Crystal	Space group	System	measured	Functional	Remark	Calculated direct gap E_g,dir [eV]
antifluorite Li₂Se	No. 225	-	-	GW (G₀W₀@PBE)	-	5.152
tetragonal ordered PbS₀.₂₅Se₀.₇₅	No. 123	-	-	LDA	doubtful: the gap is so narrow that the bands may be crossed or inverted	0.083
laffittite (AgHgAsS₃)	-	+1% biaxial strain in the (001) plane	unstrained AgHgAsS3 (Cc): optical gap 1.9 eV (at an unstated temperature)	HSE06@PBE	-	2.216
rhombohedral InAlO₃	No. 155	+1.5% uniaxial strain along [0001]	-	HSE06@PBE	-	4.471
HfSiO4	Pmma	-	-	HSE	-	5.826
osarsite (OsAsS)	No. 14	-	-	HSE	-	2.241
beta-Si3N4	P63/m	+1.5% biaxial strain in the (0001) plane	unstrained Si3N4 (c (cubic), Fd-3m): band gap 4.8 eV	mBJ	-	5.575
zinc-blende ZnS	F-43m	+0.8% biaxial strain in the (001) plane	unstrained ZnS (cubic, F-43m): band gap 3.8 eV (single crystal)	GGA-PBE	-	2.155
orthorhombic Pb₂SnTiO₆	No. 38	-	-	HSE	doubtful: the step to a band edge, which was taken from another method's bands, may not hold here	3.207
rhombohedral ordered Mg₀.₅Hg₀.₅S	No. 160	-3.6% biaxial strain in the (0001) plane, other dimensions held	-	LDA	-	0.839
trigonal InGa₂Al₃As₆	No. 157	-	-	HSE06@PBE	-	1.501
GeS	-	2D form, +1% biaxial strain in its plane	-	HSEsol	-	2.696
Zn2SnGeO6	R3	+1% biaxial strain in the (0001) plane	-	GGA-PBE	-	1.130
zinc-blende AlP	F-43m	-	smallest direct gap 3.62 eV (experimental value from Madelung's handbook)	HSE06@PBE	-	4.158
rhombohedral BaTiO₃	-	+2% biaxial strain in the (0001) plane, other dimensions held	unstrained BaTiO3 (P4mm): smallest direct gap 3.05 eV (298 K, optical absorption)	HSE	-	4.704
cubic ordered LiTa₀.₅Nb₀.₅O₃	No. 225	at 10 GPa	-	HSE06@PBE	-	3.934
monoclinic YInGa₂Al₂P₆	No. 8	-	-	HSE06@PBE	-	2.018
rhombohedral RbLuSe₂	No. 166	+6.75% shear strain between [11-20] and [1-100]	-	LDA (VWN)	-	2.020
W₄S₃O₅	-	2D form	-	PBE0@PBE	-	3.265
epsilon-FeSi	No. 198	+1.6% uniaxial strain along [111]	unstrained FeSi (cubic FeSi (B20), P213): smallest direct gap 0.07 eV (single crystal, 7 K, spectroscopic ellipsometry)	GW (G₀W₀@PBEsol)	doubtful: the gap is so narrow that the bands may be crossed or inverted	0.129
Sb2SSeTe	R3m	+1.5% biaxial strain in the (0001) plane, other dimensions held	-	GW (G₀W₀@PBE)	-	0.666
In3Ga2P5	R3m	-1.5% uniaxial strain along [11-20]	-	GGA-PBE	-	0.653
Ba2CaTeO6	Fm-3m	at 3 GPa	-	GGA-PBE	-	3.309
tetragonal ordered Sn₀.₁Si₀.₄Ge₀.₅	No. 82	-1.6% uniaxial strain along [001]	-	GLLB-SC	-	1.621